DFT results

| crystal | symmetry | case | functional | remark | result | observed |
|---|---|---|---|---|---|---|
| ordered In0.5Ga0.25Al0.25N | Cm, monoclinic | - | RPBE | - | computed band gap 0.62 eV | - |
| Ge3As4 | P63/m | - | rSCAN | doubtful: it includes the strain energy of another functional's geometry | formation energy 0.21 eV per atom | - |
| La5Si3 | I4/mcm, tetragonal | - | MACE-MPA-0 (machine-learned potential) | - | volume 27.7 Å³ per atom | volume 28.05 Å³/atom (diffraction) |
| AuNbCGe | R3m, rhombohedral | - | PBE | - | formation energy 0.23 eV per atom | - |
| PtSn4 | P4/nbm, tetragonal | lattice fixed to that of PtPb4 | LAK | doubtful | density of states within about 0.2 eV of the Fermi level 0.400 states/eV per atom | - |
| Sr3FeIrO6 | R-3c, rhombohedral | - | CHGNet 0.3.0 (machine-learned potential) | - | volume 14.0 Å³ per atom | - |
| WC-type NbN | - | - | PBE | - | density of states within about 0.2 eV of the Fermi level 0.113 states/eV per atom; Drude plasma energy (mean over directions) 1.532 eV; Drude plasma energy (in the basal plane) 1.621 eV; Drude plasma energy (along c) 1.334 eV; resistivity times mean free path, ρλ (mean over directions) 63.24 10⁻¹⁶ Ω m²; resistivity times mean free path, ρλ (in the basal plane) 57.03 10⁻¹⁶ Ω m² | NbN (Fm-3m): plasma energy 8.89 eV (film, Drude-Lorentz fit to a published dielectric function), plasma energy 7.17 eV (film, 295 K, Drude-Lorentz fit to published optical spectra), plasma energy 9.15 eV (film, Drude-Lorentz fit to a published dielectric function) |
| NaInBr4 | P3m1, trigonal | uniaxial strain ∥ [11-20]: -1.5% | r2SCAN+D4 | - | volume 27.5 Å³ per atom | unstrained NaInBr4 (P212121): volume 32.80 Å³/atom (diffraction) |
| PbLaFeTiO6 | F-43m, cubic | - | r2SCAN | - | density 7.456 g/cm³; mean distance to the nearest neighbour 2.116 Å; lattice constant a 7.864 Å; mean distance from the Pb site to its 12 nearest neighbours 2.780 Å | - |
| V2Mo2Ge3Si5 | Amm2 | - | optB88-vdW | - | density of states within about 0.4 eV of the Fermi level 0.380 states/eV per atom | - |
| Ni3Cu3Al2 | Pmm2, orthorhombic | lattice fixed to that of Ni3Cu3Sn2 | LDA | - | computed band gap 0.00 eV | - |
| HfSnS4 | P-3m1, trigonal | +1.6% biaxial strain parallel to (0001) | optB88-vdW | - | volume 23.4 Å³ per atom | - |